1. C15 YRh$_2$: DFT (PBEsol) density 9.492 g/cm³, mean distance to the nearest neighbour 2.783 Å, lattice constant a 7.444 Å, mean distance from the Rh site to its 6 nearest neighbours 2.632 Å [measured: a = 7.459 Å (C15 Cu2Mg type)]
2. zinc blende cadmium selenide (F-43m, No. 216): DFT (PBEsol) density 5.627 g/cm³, mean distance to the nearest neighbour 2.637 Å, lattice constant a 6.090 Å, mean distance from the Se site to its 4 nearest neighbours 2.637 Å [measured: density = 5.66 g/cm³ (zinc blende), a = 6.05 Å (sphalerite, 298 K)]
3. ordered Sn$_{0.25}$Si$_{0.75}$ (P3m1, No. 156): DFT (PBEsol) density 3.622 g/cm³, mean distance to the nearest neighbour 2.433 Å, lattice constant a 4.015 Å, lattice constant c 13.33 Å, mean distance from the Sn site to its 4 nearest neighbours 2.540 Å
4. rock salt cesium chloride (Fm-3m, No. 225): DFT (PBEsol) density 3.404 g/cm³, mean distance to the nearest neighbour 3.450 Å, lattice constant a 6.900 Å, mean distance from the Cs site to its 6 nearest neighbours 3.450 Å [measured: density = 3.23 g/cm³ (halite type, high-temperature phase), a = 7.11 Å (β (rock salt), above 730 K)]
5. Ti$_2$PtAl intermetallic (P4/mmm, No. 123): DFT (PBEsol) density 8.483 g/cm³, mean distance to the nearest neighbour 2.725 Å, lattice constant a 3.355 Å, lattice constant c 5.528 Å, mean distance from the Pt site to its 8 nearest neighbours 2.731 Å
6. ordered In$_{0.5}$Al$_{0.5}$N (R3m, No. 160): DFT (PBEsol) density 5.484 g/cm³, mean distance to the nearest neighbour 1.951 Å, lattice constant a 3.298 Å, lattice constant c 16.37 Å, mean distance from the In site to its 4 nearest neighbours 2.113 Å
7. ordered Cs$_{0.75}$Rb$_{0.25}$I (Pm-3m, No. 221): DFT (PBEsol) density 3.790 g/cm³, mean distance to the nearest neighbour 3.787 Å, lattice constant a 7.574 Å, mean distance from Rb to its 6 nearest neighbours 3.787 Å, mean distance from Cs to its 6 nearest neighbours 3.787 Å
8. ordered In$_{0.5}$Al$_{0.5}$Sb (P3m1, No. 156): DFT (PBEsol) density 5.023 g/cm³, mean distance to the nearest neighbour 2.710 Å, lattice constant a 4.470 Å, lattice constant c 7.363 Å, mean distance from the Sb site to its 4 nearest neighbours 2.746 Å
9. tantalum hafnium carbide Ta$_3$HfC$_4$ (Pm-3m, No. 221): DFT (PBEsol) density 14.25 g/cm³, mean distance to the nearest neighbour 2.238 Å, lattice constant a 4.476 Å, mean distance from the Hf site to its 6 nearest neighbours 2.238 Å
10. ordered In$_{0.5}$Ga$_{0.5}$Sb (P4/mmm, No. 123): DFT (PBEsol) density 6.970 g/cm³, mean distance to the nearest neighbour 2.926 Å, lattice constant a 4.175 Å, lattice constant c 5.851 Å, mean distance from the Sb site to its 6 nearest neighbours 2.943 Å
11. ordered Cs$_{0.5}$Na$_{0.5}$I (P4/mmm, No. 123): DFT (PBEsol) density 3.613 g/cm³, mean distance to the nearest neighbour 3.608 Å, mean distance from Na to its 6 nearest neighbours 3.611 Å, mean distance from Cs to its 6 nearest neighbours 3.611 Å
12. PtAu intermetallic (R-3m, No. 166): DFT (PBEsol) density 20.42 g/cm³, mean distance to the nearest neighbour 2.807 Å, lattice constant a 2.807 Å, lattice constant c 14.01 Å, mean distance from the Au site to its 12 nearest neighbours 2.825 Å
13. Ta2Be (I4/mcm): DFT (PBEsol) density 14.19 g/cm³, mean distance to the nearest neighbour 2.509 Å, lattice constant a 5.991 Å, lattice constant c 4.837 Å, mean distance from the Be site to its 10 nearest neighbours 2.527 Å [measured: a = 6.01, c = 4.89 Å (C16)]
14. L12 ScPd$_3$ (Pm-3m, No. 221): DFT (PBEsol) density 9.856 g/cm³, mean distance to the nearest neighbour 2.789 Å, lattice constant a 3.944 Å, mean distance from the Pd site to its 12 nearest neighbours 2.789 Å [measured: a = 3.958 Å (diffraction)]
15. tungsten molybdenum boride WMoB (P3m1, No. 156): DFT (PBEsol) density 12.69 g/cm³, mean distance to the nearest neighbour 2.154 Å, lattice constant a 3.059 Å, lattice constant c 4.693 Å, mean distance from the B site to its 6 nearest neighbours 2.156 Å
16. magnesium lead sulfide Mg$_3$PbS$_4$ (Pm-3m, No. 221): DFT (PBEsol) density 4.239 g/cm³, mean distance to the nearest neighbour 2.714 Å, lattice constant a 5.428 Å, mean distance from Pb to its 6 nearest neighbours 2.714 Å, mean distance from Mg to its 6 nearest neighbours 2.714 Å
17. rock salt barium sulfide: DFT (PBEsol) density 4.434 g/cm³, mean distance to the nearest neighbour 3.165 Å, lattice constant a 6.331 Å, mean distance from the Ba site to its 6 nearest neighbours 3.165 Å [measured: density = 4.25 g/cm³ (given as specific gravity), a = 6.386 Å (rock salt)]
18. PbZn2S2Se (I-4m2): DFT (PBEsol) density 5.395 g/cm³, mean distance to the nearest neighbour 2.446 Å, lattice constant a 4.014 Å, lattice constant c 18.38 Å, mean distance from the Pb site to its 4 nearest neighbours 2.812 Å
19. scandium indium yttrium nitride Sc$_2$InYN$_4$ (R-3m, No. 166): DFT (PBEsol) density 5.900 g/cm³, mean distance to the nearest neighbour 2.284 Å, lattice constant a 3.279 Å, lattice constant c 31.71 Å, mean distance from the Y site to its 6 nearest neighbours 2.373 Å
20. rock salt hafnium carbide (Fm-3m, No. 225): DFT (PBEsol) density 12.92 g/cm³, mean distance to the nearest neighbour 2.305 Å, lattice constant a 4.609 Å, mean distance from the Hf site to its 6 nearest neighbours 2.305 Å [measured: density = 12.3 g/cm³ (rocksalt, 298 K), a = 4.64 Å (powder, X-ray diffraction)]
21. Au (Fm-3m): DFT (PBEsol) density 19.27 g/cm³, mean distance to the nearest neighbour 2.885 Å, lattice constant a 4.080 Å, mean distance from the Au site to its 12 nearest neighbours 2.885 Å [measured: density = 19.32 g/cm³ (cast), a = 4.07 Å (fcc, 298 K)]
22. half-Heusler MgPtSb: DFT (PBEsol) density 9.180 g/cm³, mean distance to the nearest neighbour 2.716 Å, lattice constant a 6.273 Å, mean distance from the Mg site to its 4 nearest neighbours 2.716 Å [measured: a = 6.263 Å (filled zincblende type)]
23. SrMg2As2 (P-3m1): DFT (PBEsol) density 3.860 g/cm³, lattice constant a 4.400 Å, lattice constant c 7.341 Å
24. CdZn2SeTe2 (I-4m2): DFT (PBEsol) density 5.720 g/cm³, mean distance to the nearest neighbour 2.587 Å, lattice constant a 4.285 Å, mean distance from the Cd site to its 4 nearest neighbours 2.776 Å
25. YLi$_2$B$_2$C (I4/mmm, No. 139): DFT (PBEsol) density 3.014 g/cm³, mean distance to the nearest neighbour 1.927 Å, lattice constant a 3.525 Å, lattice constant c 12.10 Å, mean distance from the Li site to its 4 nearest neighbours 2.366 Å
26. NaTl-type LiGa, under biaxial strain of -1% in the (001) plane: DFT (PBEsol) density 4.412 g/cm³
27. copper scandium gallium oxide Cu$_2$ScGaO$_4$ (R-3m, No. 166), 2:2 superlattice: r2SCAN meta-GGA density 5.331 g/cm³, mean distance to the nearest neighbour 1.895 Å, lattice constant a 3.099 Å, lattice constant c 68.70 Å, mean distance from Ga to its 6 nearest neighbours 2.034 Å, mean distance from Sc to its 6 nearest neighbours 2.087 Å
28. Pt7Sb (Fm-3m): DFT (PBEsol) density 19.72 g/cm³, mean distance to the nearest neighbour 2.808 Å, lattice constant a 7.943 Å, mean distance from the Sb site to its 12 nearest neighbours 2.808 Å
29. 3C-aluminum nitride: DFT (PBEsol) density 3.248 g/cm³, mean distance to the nearest neighbour 1.895 Å, lattice constant a 4.376 Å, mean distance from the Al site to its 4 nearest neighbours 1.895 Å [measured: a = 4.365 Å (zincblende (B3), X-ray powder diffraction); AlN (wurtzite, P63mc): density = 3.26 g/cm³ (300 K)]
30. aluminum phosphate (I-4, No. 82), at a pressure of 12 GPa: DFT (PBEsol) density 3.186 g/cm³, mean distance to the nearest neighbour 1.568 Å, shortest distance from O to its first shell of neighbours 1.533 Å, longest distance from O to its first shell of neighbours 1.533 Å, change in volume -32.84 % [measured: AlPO4 (berlinite, P3121) at ambient pressure: density = 2.62 g/cm³ (calculated from X-ray cell)]
31. vanadium phosphide (P6$_3$/mmc, No. 194): r2SCAN meta-GGA density 4.971 g/cm³, mean distance to the nearest neighbour 2.365 Å, lattice constant a 3.378 Å, lattice constant c 11.07 Å, mean distance from the V site to its 6 nearest neighbours 2.393 Å [measured: VP (hexagonal, P63/mmc): density = 5 g/cm³ (theoretical density)]
32. potassium calcium fluoride (Pm-3m, No. 221): DFT (PBEsol) density 2.632 g/cm³, mean distance to the nearest neighbour 2.389 Å, lattice constant a 4.412 Å, mean distance from the Ca site to its 6 nearest neighbours 2.206 Å [measured: KCaF3 (Pnma): density = 2.67 g/cm³ (single crystal, laser host, lightly Yb-doped)]